- CsPH in P1, Rb_Cs center (10-fold site), 1 in 12: DFT-r2SCAN energy of substitution 0.13 eV
- PtCo₄Ni₃ in Pmm2: SevenNet-0 (machine-learned potential) volume per atom 11.6 Å³/atom
- Hf₂SnS₆ in P-31m, sheet, 3 layers: rVV10 ionization energy 6.62 eV
- (101)-oriented ordered PbSe₀.₅Te₀.₅ surface in I4₁/amd, 11.2 Å film: DFT-PBEsol ionization energy 4.50 eV
- WS₃ in Pm-3m: DFT-r2SCAN volume per atom 25.3 Å³/atom
- ordered Cd₀.₈Zn₀.₂Te in I-4, Zn_Cd× center, 30-atom cell, from the pure elements: MACE-MPA-0 (machine-learned potential) defect formation enthalpy ΔHf 0.05 eV
- Ba2MgF6, (100) film, about 8 Å thick (on the ordered crystal's own axes), with H for the outermost F: HISS theoretical direct band gap 4.862 eV
- NbCo4Ag in F-43m, neutral Co-on-Ag antisite, 24-atom cell: DFT-HSE06 (remark: doubtful: the cells may be in different spin or electronic states, so their differences needn't come from the stated change) DOS within ~0.4 eV of EF 0.404 states/eV per atom, spin polarisation near the Fermi level -19.75 %
- ZrNi₂In₅ in I4/mmm: DFT-r2SCAN volume per atom 18.7 Å³/atom
- CaCoSb₂, (101) film, about 8 Å thick (on the ordered crystal's own axes), with Bi for the outermost Sb: DFT-r2SCAN (remark: doubtful) E_vac − EF 4.21 eV
- (010)-oriented CoAsS surface in Pmn2₁, 9.1 Å film: r²SCAN+SOC E_vac − EF 4.64 eV
- Ag₆ZnO₈ in Fm-3m: DFT-r2SCAN DOS within ~0.4 eV of EF 0.450 states/eV per atom
- (110)-oriented half-Heusler TiNiGe surface, 5.9 Å film: MACE-MPA-0 (machine-learned potential) specific surface energy 1.79 J/m^2
- Sr2SnO4 in P42/ncm, Pb substituting for Sr, 1 in 8: DFT-PBEsol theoretical largest eigenvalue gap in the neighborhood of the Fermi level 2.388 eV, theoretical E_LUMO − E_HOMO 2.388 eV [lab value: undoped Sr2SnO4 (Cmce): optical gap = 4.6 eV (roughly, at an unstated temperature, by optical absorption)]
- SrCuAs, (11-20) film, about 8 Å thick (on the ordered crystal's own axes), with P for the outermost As: HISS EA 2.36 eV
- Nb₅B₂P in Fmmm: DFT-r2SCAN cell length a 8.774 angstrom, lattice constant b 8.775 angstrom, c-axis lattice parameter 11.53 angstrom
- hcp Al in P63/mmc, Co substituting for Al, 1 in 36: MGGAC (remark: doubtful) DOS within ~0.4 eV of EF 0.361 states/eV per atom
- epsilon-GaSe, Pb_Se center (site 2 of 2), 1 in 16: r²SCAN+rVV10+SOC (remark: doubtful: it includes the strain energy of another functional's geometry) energy of substitution 2.90 eV
- W₃TeO₁₂ in R-3: DFT-r2SCAN D_calc 7.174 g cm⁻³, cell length a 5.153 angstrom, c-axis lattice parameter 26.30 angstrom, average distance between Te and its 6 nearest neighbours 1.900 angstrom, average distance between W and its 6 nearest neighbours 1.905 angstrom
- (110)-oriented VCrMnSi surface in F-43m, 4.0 Å film: PBEsol+DMFT largest persistent d-electron local moment in the paramagnet 1.950 Bohr magnetons, max. d-shell μ_inst 2.766 Bohr magnetons
- MnCoNiSe3 in P21/m: DFT-HSE06 (remark: doubtful) total magnetic moment per atom 0.85 μ_B/atom
- Zn3V2O8 in Cmce, Ge substituting for V, 1 in 4: TM (remark: doubtful: the moment doesn't fit the electron count, so bands are partly filled on this k-mesh) cell spin magnetic moment 0.877 Bohr magnetons, largest on-site spin moment 0.109 Bohr magnetons
- Zr3V3C in Fd-3m, B substituting for C, 1 in 4: DFT-PBEsol DOS within ~0.4 eV of EF 1.234 states/eV per atom
- (010)-oriented BiInSe₃ surface in Pnma, 6.1 Å film: DFT-r2SCAN ionization energy 5.70 eV
- ordered Sn₁.₅Si₁.₅N₄ in C2, V_N× center (site 1 of 4), 28-atom cell, from the pure elements: DFT-r2SCAN defect formation enthalpy ΔHf 2.15 eV
- Fr₂LaAgBr₆ in Fm-3m, Brᵢ× center, 40-atom cell: DFT-HSE06 theoretical largest eigenvalue gap in the neighborhood of the Fermi level 3.935 eV, cell spin magnetic moment 1 Bohr magnetons, largest on-site spin moment 0.541 Bohr magnetons
- ordered Sn₀.₁₂₅Ge₀.₂₅Si₀.₆₂₅ in I-42m, V_Ge× center, 32-atom cell: DFT-HSE06 theoretical E_LUMO − E_HOMO 0.000 eV
- Z-phase NbCrN, Sn_Cr center, 1 in 8: r²SCAN+rVV10 energy of substitution 2.33 eV
- Sc₃InO₂ in Pmmn, Ge_In center, 1 in 4: PET-OMat-S (machine-learned potential) energy of substitution -0.22 eV
- (110)-oriented Pd₃Te₂ surface in Cmcm, 11.1 Å film: DFT-HSE06 E_vac − EF 4.89 eV
- NbPd, (101) film, about 9 Å thick ({111} on the underlying cubic axes): DFT (LDA) E_vac − EF 5.07 eV
- (010)-oriented MoIr₂ surface in Cmcm, 14.3 Å film: DFT (LDA) E_vac − EF 5.46 eV